| formula | symmetry | expt. | theory | volume [Å³ per atom] |
|---|---|---|---|---|
| Ag2MnO2 | C2/m, No. 12 | - | HSE06 | 13.4 |
| CoWCl5 | C2221, No. 20 | - | r2SCAN+U+rVV10 | 24.1 |
| γ-iron orthosilicate | Fd-3m, No. 227 | volume = 9.98 Å³/atom (293 K, diffraction) | PBE+U | 10.4 |
| Ag3PSe4 | Pmn21, No. 31 | - | r2SCAN+rVV10 | 23.8 |
| LiCaRu2P2 | P4mm, No. 99 | - | r2SCAN | 17.0 |
| ZrNiBeZn | F-43m, No. 216 | - | r2SCAN+rVV10 | 13.3 |
| LaCoC | P63/mmc | - | r2SCAN | 21.0 |
| YCo2B6 | Immm, No. 71 | - | PBE | 8.9 |